Calculated properties

Formula	Symmetry	Case	Method	Free-carrier plasma frequency ωp [eV]	lab value
TaTe5	Cmcm, No. 63	-	r2SCAN, from the optical spectrum	3.75	-
K3Tl4Te4	Immm, No. 71	-	r2SCAN, from the optical spectrum	2.29	-
ScAu2Al	Fm-3m	-	r2SCAN, from the optical spectrum	6.25	-
Ti5Ru	P4/mmm	-	r2SCAN, from the optical spectrum	3.68	-
half-Heusler MgNiSb	F-43m, No. 216	-	r2SCAN, from the optical spectrum	5.88	-
Bi3In3Se8	R-3m, No. 166	-	r2SCAN+rVV10, from the optical spectrum	2.91	-
Mg3Au2Zn	Cmmm, No. 65	-	r2SCAN, from the optical spectrum	8.03	-
Pt5Ag7	P-3m1, No. 164	-	r2SCAN+D4, from the optical spectrum	6.73	-
Ta5GeB2	I4/mcm, No. 140	-	r2SCAN, from the optical spectrum	3.56	-
Ni3InGe2	P6/mmm, No. 191	-	r2SCAN, from the optical spectrum	4.76	-
2H-tantalum disulphide	P6_3/mmc, No. 194	wavelength: 800, thickness: 10	r2SCAN, from the optical spectrum	3.00	plasma energy 2.98 eV (roughly, in the basal plane, from the integrated optical conductivity, on a single crystal)
Ta2Cu	I4/mcm, No. 140	-	r2SCAN, from the optical spectrum	3.63	-
Dy3Pd2In3	Cmcm, No. 63	-	r2SCAN+rVV10, from the optical spectrum	3.01	-
Hf2CuAl3	R-3m	-	r2SCAN, from the optical spectrum	3.77	-
NdAgZn2	Pnma	-	r2SCAN, from the optical spectrum	3.06	-
TaB (tantalum monoboride)	Cmcm, No. 63	-	r2SCAN, from the optical spectrum	5.13	-
Nb6GaC4	Cmcm, No. 63	-	r2SCAN, from the optical spectrum	3.03	-
Sc12Co5Al	Immm, No. 71	-	r2SCAN, from the optical spectrum	1.23	-
Zr3Si2	P4/mbm, No. 127	-	r2SCAN, from the optical spectrum	3.65	-
V5GaC2	P63/mmc	-	r2SCAN+rVV10, from the optical spectrum	3.48	-
alpha-yttrium trialuminide	-	wavelength: 633, thickness: 10	r2SCAN, from the optical spectrum	4.44	-
MnGaGe	P4/nmm, No. 129	-	r2SCAN, from the optical spectrum	4.61	-
Y3SnN	Pm-3m, No. 221	-	r2SCAN, from the optical spectrum	4.18	-
Y3Cu2In3	P-62m	-	r2SCAN+rVV10, from the optical spectrum	4.16	-
AcNiZn2	Cmcm	-	r2SCAN, from the optical spectrum	4.13	-
LiYB12	Fm-3m, No. 225	-	r2SCAN, from the optical spectrum	1.61	-
Sc4Zn	C2/m	wavelength: 633, thickness: 10	r2SCAN, from the optical spectrum	1.35	-
Ta3Si	P4_2/n, No. 86	-	r2SCAN, from the optical spectrum	1.69	-
Pd4Se	P-421c	-	r2SCAN+rVV10, from the optical spectrum	2.61	-
AcIr3Ga2	P6/mmm, No. 191	-	r2SCAN, from the optical spectrum	5.62	-
Cr3RhN	Pm-3m, No. 221	-	r2SCAN, from the optical spectrum	3.30	-
Zr2Te3	R-3, No. 148	-	r2SCAN, from the optical spectrum	2.46	-